Simulation summary

| crystal | symmetry | case | functional | remark | result | measured |
|---|---|---|---|---|---|---|
| HfRuNiSi₂ | I4̄m2 | neutral nickel antisite on the hafnium site, calculated in a cell of 25 atoms | LDA | - | electronic density of states near the Fermi level (within about 0.4 eV) 0.478 states/eV per atom | - |
| tungsten difluoride dioxide | Cc | atomically thin sheet, 2 ML | LDA | - | conduction band minimum below the vacuum level 6.82 eV | - |
| (110)-oriented RuCoGa₂ surface | Fm3̄m | 4.1 Å thick film | r2SCAN | - | magnetic moment per atom 0.55 μB per atom | - |
| Pd3In | Pm-3m | Au substituting for In, 1 in 8 | PBEsol | - | electronic density of states near the Fermi level (within about 0.4 eV) 0.815 states/eV per atom | - |
| MgPtIn | - | (100) film, about 14 Å thick, with Sn for the outermost In | HSE06 | - | electronic density of states near the Fermi level (within about 0.2 eV) 0.334 states/eV per atom | - |
| MgZn2F6 | P-31m | (10-10) surface, 4.4 Å film | r²SCAN+D4 | - | ionisation energy 8.00 eV | - |
| Y3CBi | P63/mmc | - | r2SCAN | - | cell length a 6.817 Å; cell length c 6.085 Å; mass density 6.614 g/cm³; mean NN distance 2.615 Å; minimum interatomic distance 2.416 Å | - |
| Zn₇S₄Se₃ | R3m | - | optB88-vdW | - | calculated maximum gap around the Fermi energy 1.372 eV; calculated highest occupied to lowest unoccupied eigenvalue gap 1.372 eV | - |
| Ag₃PSe₄ | Pmn2₁ | carbon replacing phosphorus, 1 of 4 replaced | vdW-DF | - | calculated maximum gap around the Fermi energy 0.557 eV; calculated highest occupied to lowest unoccupied eigenvalue gap 0.000 eV | - |
| HgZn₅S₄Se₂ | P3m1 | arsenic replacing sulfur (site 1 of 4), 1 of 16 replaced | r2SCAN | doubtful: the moment doesn't fit the electron count, so bands are partly filled on this k-mesh | net spin magnetic moment per cell 0.556 Bohr magnetons; max. atomic spin moment ms 0.128 Bohr magnetons | - |
| HfMoSn₂Se₈ | C2/m | atomically thin sheet, layer count 1 | PBEsol+DMFT | not the ground state | calculated band gap 0.00 eV | - |
| Ag₂SnSiTe₄ | Fmm2 | neutral silver-site vacancy, 32-atom supercell, elemental reference states | LDA | doubtful: it includes the strain energy of another functional's geometry | energy of formation 0.17 eV | - |
| ScPdAg | Cmcm | - | SevenNet-0 (machine-learned potential) | without LO-TO splitting | maximum zone-center phonon frequency (no LO-TO splitting) 224 cm⁻¹ | - |
| Ga₂Al₆As₅Sb₃ | Cm | neutral gallium-site vacancy (next to 2 As and 2 Sb), 32-atom supercell, elemental reference states | LDA | doubtful: it includes the strain energy of another functional's geometry | energy of formation 2.79 eV | - |
| (010)-oriented MoCoNi₂Si₅ surface | Imm2 | 3.8 Å thick film | optPBE-vdW | doubtful: it includes the strain energy of another functional's geometry | surface energy per unit area 1.63 J/m² | - |
| SnGeBi4Te8 | - | sheet | optB88-vdW | - | conduction band minimum below the vacuum level 4.35 eV | - |
| (110)-oriented chalcopyrite In₀.₅Ga₀.₅Sb surface | - | 8.9 Å thick film | PBEsol | - | ionisation energy 4.56 eV | - |
| (110)-oriented TiTa₂Ru₄Al surface | P4/mmm | 6.6 Å thick film | r2SCAN | - | electronic density of states near the Fermi level (within about 0.2 eV) 0.659 states/eV per atom | - |
| (0001)-oriented Pd₂TeSe₆ surface | P3̄1m | 4.8 Å thick film | HISS | - | calculated band gap 0.93 eV | - |
| Co25Pb2 | R-3m | far pair | HSE06 | doubtful: it includes the strain energy of another functional's geometry | pair interaction energy E_int (negative values indicate attraction) -0.772 eV | - |
| BaIr | P63/mmc | (11-20) surface, 5.3 Å film | BEEF-vdW | - | work function 2.16 eV | - |
| (112̄0)-oriented VB₃ surface | R3̄m | 5.8 Å thick film | HSEsol | - | electronic density of states near the Fermi level (within about 0.2 eV) 0.197 states/eV per atom | - |
| (110)-oriented Pb₇S₂Se₂Te₃ surface | P1̄ | 8.5 Å thick film | HSE06 | - | calculated band gap 1.39 eV | - |
| Zn3V2O8 | Cmce | Zr substituting for V, 1 in 4 | HSE06 | doubtful: a hybrid seldom loses a moment, so this one has probably kept a false state from its start | calculated maximum gap around the Fermi energy 3.856 eV; calculated highest occupied to lowest unoccupied eigenvalue gap 0.000 eV; net spin magnetic moment per cell 0.000 Bohr magnetons; max. atomic spin moment ms 0.118 Bohr magnetons | undoped Zn3V2O8 (Cmce): band gap 2.96 eV (powder, UV-vis absorption edge with integrating sphere) |
| Y₂Pt₄Ga₃Si | P4̄m2 | - | optB88-vdW | - | electronic density of states near the Fermi level (within about 0.4 eV) 0.445 states/eV per atom | - |
| (110)-oriented Ca₂PdAu surface | Fm3̄m | 7.5 Å thick film | HISS+SOC | - | work function 3.07 eV | - |
| Cs4NiO4 | C2/m | - | optPBE-vdW | - | magnetic moment per atom 0.22 μB per atom | - |
| NaPoSe₂ | I4₁/amd | - | PET-MAD-S 1.6 (machine-learned potential) | - | mean atomic volume 27.0 A^3/atom | - |
| In5AlAs3Sb3 | Amm2 | - | PBEsol+D3(BJ) | - | electronic density of states near the Fermi level (within about 0.4 eV) 0.378 states/eV per atom | - |
| (110)-oriented Y₅PtTe₄ surface | I4/mmm | 6.0 Å thick film | PBEsol | - | work function 3.41 eV | - |
| HgZn₂S₂Se | P3m1 | silver replacing mercury, 1 of 4 replaced | HSE06 | doubtful | net spin magnetic moment per cell 0.000 Bohr magnetons; max. atomic spin moment ms 0.000 Bohr magnetons | - |
| (100)-oriented TiCoNiZn surface | I4̄m2 | 7.7 Å thick film | HSE06 | - | calculated band gap 0.00 eV | - |